Calculated properties

## Pb2TiSiO6 (Pmn21, No. 31)
DFT (r2SCAN) results
atomic volume: 16.5 Å³/atom

## A-La2O3
BEEF-vdW results
atomic volume: 16.9 Å³/atom
expt.: La2O3 (Ia-3): volume 18.62 Å³/atom (diffraction)